Calculated properties

Ca2RhIn3 (P63/mmc) / PBEsol / lowest optical phonon at the zone centre (negative if imaginary): 59.01 cm⁻¹
CrBr2(001) slab (P42/mnm), film 9.4 angstroms in thickness / PBEsol / net magnetic moment: 1.33 μB per atom
K2Al2O3F2 (C2/m) / HSE06 / lattice constant a: 11.29 Å / lattice constant b: 8.197 Å / lattice constant c: 6.150 Å [measured: a = 11.217, b = 8.164, c = 6.123 Å (cell quoted from ICSD 421736, on the paper's own axes)]
Hf2TiS4Se2, neutral S vacancy (next to 3 Hf) in a sheet, 27-atom cell / PBEsol (remark: doubtful) / work function: 5.16 eV
RuPtNi2Al4 (P4mm) / SevenNet-l3i5 (machine-learned potential) / volume: 13.1 Å³ per atom
CdSbO3 (R3) / r2SCAN / formation energy: -1.34 eV per atom
Rb2K2CdP2(11-20) slab (R-3m), film 14.5 angstroms in thickness / r2SCAN+D3(BJ) / electron affinity: 1.98 eV
In3Ga3NP4As (P1) / PET-OMAD-S (machine-learned potential) / formation energy: -0.24 eV per atom
ordered Mg0.25Cd0.75S0.5Se0.5 (Amm2), Te(Se), 1 in every 8 substituted / r2SCAN / lattice constant a: 4.231 Å / lattice constant b: 8.474 Å / lattice constant c: 11.94 Å / mean distance from the doped site to its 4 nearest neighbours: 2.770 Å / change in volume per atom: 1.386 %
Ba2ZnSe3 (Pnma), V(Se)⁰ (site 3 of 3), 48-atom supercell, elemental reference states / HSE06 / formation energy: 3.78 eV
Nb14VSn (P4/mmm), Ta(Nb) (site 3 of 5), 1 in every 28 substituted / r2SCAN / lattice constant a: 6.609 Å / lattice constant c: 6.586 Å / mean distance from the doped site to its 8 nearest neighbours: 2.874 Å / change in volume per atom: -0.028 %
Mn2Pt6Ni(001) slab (Fmmm), film 17.4 angstroms in thickness / r2SCAN (remark: not the ground state) / density of states within about 0.2 eV of the Fermi level: 0.757 states/eV per atom / spin polarisation near the Fermi level: 1.93 % / largest spin moment on one atom: 4.272 μB
LiSrP (P63/mmc), P(i)⁰, 24-atom supercell, elemental reference states / MACE-MPA-0 (machine-learned potential) / formation energy: 0.76 eV
Ti3MoCo2Si2Ge (Pm) / HSE06 / density of states within about 0.4 eV of the Fermi level: 0.355 states/eV per atom
AgCu3Al12 (Fmmm), Au(Cu) (next to 4 Ag and 8 Al), 1 in every 6 substituted / r2SCAN / density of states within about 0.4 eV of the Fermi level: 0.278 states/eV per atom
MgTiTa (P4/nmm), Sc(Ta), 1 in every 8 substituted / PBEsol / substitution energy: 0.59 eV